Computed values

Crystal & Symmetry & System & Method & Remark & Result & observed \\
\hline
WMoGe & I-4m2 & - & PBEsol & - & lowest optical phonon at the zone centre (negative if imaginary) -111.5 cm⁻¹ & - \\
zinc sulfide (ZnS) & #194 & - & PET-OMAD-S (machine-learned potential) & - & volume 16.0 Å³/atom & ZnS (4-layer polytype, P63mc): volume = 19.81 Å³/atom (diffraction) \\
TiZrC2 & I41/amd & - & PBEsol & - & computed band gap 0.00 eV & - \\
NaCl-type NaBr & - & (111)-plane biaxial strain: +2% & PBEsol & without LO-TO splitting & top optical phonon 133 cm-1 & NaBr (Fm-3m): highest zone-centre phonon = 135 cm⁻¹ (film, far-infrared transmission) \\
L10 AuCu & #123 & (001)-plane biaxial strain: +0.5% & PET-OMat-S (machine-learned potential) & - & energy relative to the unstrained cell 0.090 meV/atom; mean in-plane stress, positive in tension 0.187 GPa & - \\
TaWMo$_{2}$ intermetallic & #216 & - & PBEsol & without LO-TO splitting & top optical phonon 236 cm-1 & - \\
niccolite (NiAs) & - & - & PBE & doubtful: it includes the strain energy of another functional's geometry & energy of formation -0.26 eV/atom & formation enthalpy = -73.291 kJ/mol (single crystal, 298.15 K) \\
α-GeTe & R3m & - & PBEsol & - & bulk modulus 44 GPa & bulk modulus = 35 GPa (synchrotron powder XRD in a diamond anvil cell) \\